DFT results

| formula | symmetry | system | method | volume [Å³/atom] | experiment |
|---|---|---|---|---|---|
| tetragonal Ge5N8Si | I-4 | biaxial ε∥ = -4.5%, (100) plane | DFT (PBEsol) | 11 | - |
| trigonal Cr2K3NaO8 | P-3m1 | P = 3 GPa | PET-OMat-S (machine-learned potential) | 15 | Cr2K3NaO8 (P-3m1) at ambient pressure: volume 15.96 Å³/atom (diffraction) |